First-principles data

formula, space group, theory, volume per atom [Å³/atom], measured
orthorhombic thulium iron nickel boride (TmFeNi3B4), Pmn2_1, GGA-PBE, 9.8, -
cubic perovskite thallium cadmium chloride, -, r2SCAN+rVV10, 27.2, TlCdCl3 (Pnma): volume 26.44 Å³/atom (diffraction)